Crystal & Space group & Case & Theory & Remark & Result & measured \\
\hline
Co2Sb & P4/nmm & - & PBEsol & - & a-axis lattice constant 3.713 angstrom; unit cell dimension c 6.003 angstrom; ρ 9.613 g/cm^3; average nearest-neighbor distance 2.478 angstrom; shortest nearest-neighbor distance 2.443 angstrom & - \\
ordered Mg$_{0.5}$Cd$_{0.25}$Zn$_{0.25}$S & I-42m & Mn substituting for Zn, +1.2% biaxial strain in the (001) plane, 1/4 doping & PBE & - & substitutional energy 0.41 eV & - \\
ordered Hf$_{0.75}$Zr$_{0.25}$O$_2$ & P-42m & - & PBEsol & - & calculated E$_{gap}$ 4.34 eV & - \\
Si3CGe2 & P3m1 & (11-20) surface, 3.6 Å film & PBEsol & - & ionization potential (IP) 4.94 eV & - \\
Ga2NP & P3m1 & (11-20) surface, 3.6 Å film & PBEsol & - & CBM depth below vacuum 3.15 eV & - \\
ordered Al$_{0.5}$In$_{0.5}$As$_{0.25}$Sb$_{0.75}$ & Cmm2 & - & PET-OMat-S (machine-learned potential) & - & formation energy per atom -0.16 eV per atom & - \\
wurtzite CuI & P6$_3$mc & - & SevenNet-0 (machine-learned potential) & - & V/N 27.8 Å³/atom & volume = 28.51 Å³/atom (diffraction) \\
In2Al3As5 & R3m & - & PET-OMat-S (machine-learned potential) & - & G$_{Hill}$ 32.70 GPa; Hill-averaged Young's modulus 82.55 GPa; elastic modulus C$_{11}$ 105.6 GPa; elastic modulus C$_{12}$ 35.58 GPa; elastic modulus C$_{13}$ 29.63 GPa; elastic modulus C$_{33}$ 119.7 GPa & - \\
MgPbO$_2$ & P4/nmm & (100) facet, d$_{slab}$ = 8.0 Å & AM05 & doubtful: it includes the strain energy of another functional's geometry & surface energy γ 0.67 J m-2 & - \\
ordered InSb$_{0.25}$As$_{0.5}$P$_{0.25}$ & P-42m & - & PET-OMat-S+D3(BJ) (machine-learned potential) & - & polycrystalline longitudinal sound velocity 3.962 km/s; v$_t$ (polycrystal) 2.138 km/s; θ$_D$ from elastic constants 230.2 K & - \\
ordered Zr$_{0.75}$Ti$_{0.25}$C & Pm-3m & neutral Ti on the Zr site, supercell of 32 atoms & PBEsol & - & DOS within ~0.4 eV of E$_F$ 0.166 states/eV per atom & - \\
ordered NbBr$_{1.5}$Cl$_{2.5}$ & P1 & - & PET-MAD-S 1.6+D3(BJ) (machine-learned potential) & - & G$_{Hill}$ 8.84 GPa; Hill-averaged Young's modulus 22.67 GPa; largest normal-mode wavenumber at the simulation cell's Brillouin-zone center 363.1 cm-1; mixing enthalpy with respect to C2/m NbCl$_4$ and C2/m NbBr$_4$ 9.215 meV per atom & - \\
TiMoN & P3m1 & neutral N vacancy defect, relative to the pure elements, supercell of 27 atoms & r2SCAN & - & defect formation enthalpy ΔH$_f$ 3.11 eV & - \\
SiCO$_4$ & C222$_1$ & neutral O vacancy defect (site 2 of 2), supercell of 24 atoms & PBE & - & displacement d$_{max}$ of the most displaced host atom 0.441 angstrom & - \\
CuO & P42/mmc & - & r2SCAN & - & DOS within ~0.4 eV of E$_F$ 0.566 states/eV per atom & - \\
ordered K$_{0.5}$Na$_{0.5}$Ta$_{0.5}$Nb$_{0.5}$O$_3$ & F-43m & - & revTPSS & - & V/N 12.7 Å³/atom & - \\
InGa$_2$SbAs$_2$ & P3m1 & (11-20) facet, d$_{slab}$ = 10.7 Å & HSE06 & - & CBM depth below vacuum 3.89 eV & - \\
Cs$_2$GeI$_6$ & Fm-3m & (111) facet, d$_{slab}$ = 19.6 Å & MACE-MPA-0+D3(BJ) (machine-learned potential) & - & surface energy γ 0.15 J m-2 & - \\
TiGeC2 & P63mc & In substituting for Ge, 1 in 8 & MS2 & - & calculated largest energy gap near the Fermi level 0.792 eV; calculated gap between the highest occupied and lowest unoccupied levels 0.000 eV & - \\
B1 PbSe & - & (001) facet, d$_{slab}$ = 12.4 Å & PBE & - & average nearest-neighbor distance 2.892 angstrom; geometric slab thickness excluding atomic radii 9.248 angstrom; shortest nearest-neighbor distance 2.879 angstrom & - \\
rock-salt ScN & Fm-3m & neutral N vacancy, 32-atom cell, N-rich & r2SCAN & - & defect formation enthalpy ΔH$_f$ 4.04 eV & - \\
TiTaAl$_4$ & Amm2 & (010) facet, d$_{slab}$ = 7.8 Å & PBEsol & - & surface energy γ 1.95 J m-2 & - \\
wurtzite GaN & - & (10-10) facet, d$_{slab}$ = 13.9 Å & PBE & - & average nearest-neighbor distance 1.923 angstrom; geometric slab thickness excluding atomic radii 12.06 angstrom; shortest nearest-neighbor distance 1.829 angstrom & - \\
ordered Hf$_{0.5}$Zr$_{0.5}$Ge$_{0.5}$Si$_{0.5}$O$_4$ & I-4 & - & MACE-MPA-0 (machine-learned potential) & - & θ$_D$ from elastic constants 563.8 K & - \\
HfNbCN & R3m & (11-20) surface, 9.4 Å film & r2SCAN+rVV10 & doubtful & DOS within ~0.2 eV of E$_F$ 0.261 states/eV per atom & - \\
Pt$_2$Sn$_3$ & P6$_3$/mmc & neutral H at an interstitial site, supercell of 30 atoms & PBEsol & - & DOS within ~0.4 eV of E$_F$ 0.301 states/eV per atom & - \\
InAlO$_3$ & P6$_3$/mmc & neutral O vacancy defect (3-fold site), relative to the pure elements, supercell of 30 atoms & PBEsol & - & defect formation enthalpy ΔH$_f$ 6.29 eV & - \\
LaCrGe$_3$ & P6$_3$/mmc & - & optB88-vdW & doubtful: it includes the strain energy of another functional's geometry & formation energy per atom -0.44 eV per atom & - \\
CdI$_2$ & R3m & freestanding sheet, 2-layer & r2SCAN+rVV10 & - & ionization potential (IP) 6.59 eV & - \\
Ga2S2Te & I41md & (100) surface, 10.8 Å film & PBE & doubtful: the cell's symmetry or starting geometry may have kept it from a lower structure & E$_{vac}$ − E$_F$ 5.44 eV & - \\
CoCu$_3$Sn$_4$ & P-3m1 & (10-10) facet, d$_{slab}$ = 3.5 Å & SevenNet-l3i5 (machine-learned potential) & - & surface energy γ 0.67 J m-2 & - \\
Bi$_3$As$_5$ & R3m & - & PBE & - & a-axis lattice constant 8.286 angstrom; unit cell dimension c 11.21 angstrom & - \\